Compound	Symmetry	Case	experimental value	Method	Remark	Result
FrLuSe2	R-3m	-	-	LDA+SOC	-	calculated minimum direct band gap 1.415 eV
IrLiIn₂	Fm3̄m	on the lattice of IrRhIn2	-	r²SCAN	-	⟨d_NN⟩ 2.784 angstrom; mean bond length between the Li site and its 8 nearest neighbours 2.784 angstrom
MnRhPtAl	F4̄3m	-	-	AM05+SOC	-	D(E) averaged from about 0.2 eV below to about 0.2 eV above E_F 0.510 states/eV per atom; maximum site-projected spin moment 3.670 μB; largest magnitude of the atomic orbital moment μ_L 0.038 μB
BaMgPd₂Zn₂	P3̄m1	-	-	LDA	-	D(E) averaged from about 0.2 eV below to about 0.2 eV above E_F 0.419 states/eV per atom
Ca2Ga4SO7	R3m	-	-	r2SCAN+D3(BJ)-ATM	-	enthalpy of formation -2.19 eV per atom
Ba2SrAs2O8	R-3m	-	-	r2SCAN+D3(BJ)	-	hole effective mass m_h* harmonically averaged over directions 2.691 m0
AlW₂C₂	Immm	-	-	r²SCAN	-	lowest optical phonon frequency at Γ (imaginary shown as negative) 113.1 cm⁻¹
NiGaO3	P63/mmc	+1% biaxial strain in the (11-20) plane	-	r²SCAN	-	lowest optical phonon frequency at Γ (imaginary shown as negative) 87.41 cm⁻¹
TaNbMoRh	P4mm	-	-	HSEsol	-	D(E) averaged from about 0.2 eV below to about 0.2 eV above E_F 0.572 states/eV per atom; mean carrier speed at the Fermi energy 4.994 10⁵ m/s
Cd₄Bi₂O	I4/mmm	-	-	HSEsol	-	D(E) averaged from about 0.2 eV below to about 0.2 eV above E_F 0.206 states/eV per atom
LiAg2Al	Fm-3m	-	volume = 15.74 Å³/atom (diffraction)	HSE06	-	atomic volume 15.8 Å³ per atom
HfAgGa	P6̄m2	on the lattice of HfAgSi	-	GGA-PBEsol	-	basal-plane ρλ 15.59 10⁻¹⁶ Ω m²; product of resistivity and electron mean free path along the c direction 9.429 10⁻¹⁶ Ω m²
ScNi₂P₂	P3̄m1	-	-	SCAN+rVV10	-	enthalpy of formation -0.97 eV per atom
CoS	P4/nmm	-	-	PBEsol+DMFT	-	largest persistent d-electron local moment in the paramagnet 0.280 μB; max. instantaneous d moment 1.503 μB; ratio of the quasiparticle effective mass to the band mass 1.442
MoSi₃C₄	Cm	-	-	HSE06	-	calculated band-gap energy 0.00 eV
ZrRhPdAu	Pmmm	-	-	r²SCAN	-	atomic volume 16.3 Å³ per atom
half-Heusler HfPtGe	-	+3.6% uniaxial strain along [001], other dimensions held	-	LDA (VWN)	doubtful: the result may owe much to the strain of another method's geometry	calculated minimum direct band gap 0.698 eV
CoPdNi₂	P4/mmm	-	-	r2SCAN+SOC	-	net spin moment 0.99 Bohr magnetons per atom
K₃SeO₄H	P4̄3m	-	-	GGA-PBEsol	-	bulk modulus K 26 GPa
Ba2Cu3	R-3m	-	-	r²SCAN	doubtful	room-temperature resistivity 36.0 uOhm cm
Li₂YBiTe₄	P2/m	-	-	AM05	-	atomic volume 28.5 Å³ per atom
FrCdCl₃	Pm3̄m	-	-	r²SCAN	-	enthalpy of formation -1.77 eV per atom
LaPdSn	P63/mmc	-	-	HSE06	-	lowest optical phonon frequency at Γ (imaginary shown as negative) 39.29 cm⁻¹
Pb₃STeSe	C2/m	-	-	vdW-DF-cx	doubtful: it includes the strain energy of another functional's geometry	formation energy referenced to the P3̄m1 phases of Pb₃STe₂ and Pb₃SSe₂ 12.92 meV atom⁻¹